Computed values

hexagonal La$_{2}$O$_{3}$, under uniaxial strain of +2% in the [0001] direction, other dimensions fixed by HSE06@PBE => calculated VBM–CBM gap 5.83 eV [expt.: unstrained La2O3 (P-3m1): band gap 5.4 eV (single crystal, optical absorption edge)]
β-cristobalite SiO2 [I-42d], -0.5% biaxial strain in the (001) plane by GW (G₀W₀@PBE) => calculated VBM–CBM gap 8.87 eV [expt.: unstrained SiO2 (quartz, P3121): band gap 9.0 eV (approximate)]
Ag1 Au1 Pd2 [C2/m, no. 12] by DFT-PBEsol => calculated VBM–CBM gap 0.00 eV
Ag3 Co1 Cu2 [P4mm, no. 99] by DFT-PBE => calculated VBM–CBM gap 0.00 eV
BiAlO3 [I4/mcm], on the lattice of InAlO3 by DFT-PBE => calculated VBM–CBM gap 1.82 eV
Ga1 Mg3 P1 [Pm$\bar{3}$m, no. 221] by RPBE => calculated VBM–CBM gap 0.00 eV
zinc-blende ScN by DFT-r2SCAN => calculated VBM–CBM gap 2.85 eV [expt.: ScN (Fm-3m): band gap 0.9 eV]
hcp Au [P63/mmc], +1.8% shear strain between [1-100] and [0001] by DFT-PBE => calculated VBM–CBM gap 0.00 eV [expt.: unstrained Au (Fm-3m): band gap 0 eV (a metal, no gap)]
ordered Ba$_{0.5}$Sr$_{0.5}$TiO$_{3}$ [P4/mmm, no. 123], uniaxial [100] strain of -1.2% by TASK => calculated VBM–CBM gap 2.57 eV [expt.: Ba0.5Sr0.5TiO3 (alloy, Pm-3m): optical gap 3.2 eV (film, spin-coated at 8000 rpm on Si, annealed at 850 C, Tauc plot from reflectance)]
ordered SnS$_{0.5}$Se$_{0.5}$ [P4/mmm, no. 123] by DFT-HSE06 (remark: doubtful: the step to a band edge, which was taken from another method's bands, may not hold here) => calculated VBM–CBM gap 0.00 eV
N2 O1 Si2 [Cmc2$_{1}$, no. 36], (010) in-plane biaxial strain of +2.4% by DFT-PBE => calculated VBM–CBM gap 4.61 eV
ordered PbSn$_{4}$Se$_{2.5}$Te$_{2.5}$ [Cm, no. 8], (001) biaxial strain, ε$_{∥}$ = -2.4%, ε$_{⊥}$ = 0 by DFT (LDA) => calculated VBM–CBM gap 0.00 eV
2H-AgAlO$_{2}$, (0001) in-plane biaxial strain of +0.5% by HSE06@PBE => calculated VBM–CBM gap 2.88 eV [expt.: unstrained AgAlO2 (β, cristobalite type): band gap 2.95 eV]
Ni2 Pd2 Pt3 [R3m, no. 160] by DFT-r2SCAN => calculated VBM–CBM gap 0.00 eV
Sc4AlN5 [Immm], +2.4% biaxial strain in the (010) plane, other dimensions held by DFT-r2SCAN => calculated VBM–CBM gap 0.61 eV
As4 Cd2 Ge1 Pb1 [I$\bar{4}$, no. 82] by DFT-r2SCAN => calculated VBM–CBM gap 0.00 eV
B1 P1, two-dimensional structure by DFT-HSE06 => calculated VBM–CBM gap 1.38 eV
ordered WReS$_{0.5}$Se$_{3.5}$ [P3m1, no. 156], in the W$_{2}$Sn$_{2}$SSe$_{7}$ lattice by revPBE => calculated VBM–CBM gap 0.00 eV
Rb3TiF7 [P4/mbm], -0.5% uniaxial strain along [100] by DFT-PBE => calculated VBM–CBM gap 3.11 eV
laurite (RuS$_{2}$), pressure: 3 GPa by DFT-PBEsol => calculated VBM–CBM gap 0.47 eV [expt.: RuS2 (Pa-3) at ambient pressure: band gap 1.22 eV (single crystal, optical absorption)]
N8 Sn3 Zr3 [P$\bar{6}$, no. 174], pressure: 10 GPa by DFT-r2SCAN => calculated VBM–CBM gap 1.40 eV
In3 La1 [Pm$\bar{3}$m, no. 221] by DFT-r2SCAN => calculated VBM–CBM gap 0.00 eV [expt.: band gap 0 eV (AuCu3 type, a metal, no gap)]
Zr3GeO8 [Pmmm] by PBE0@PBE => calculated VBM–CBM gap 3.87 eV
HfZrTi2Si8 [Amm2], +2% biaxial strain in the (001) plane by DFT-PBEsol => calculated VBM–CBM gap 0.00 eV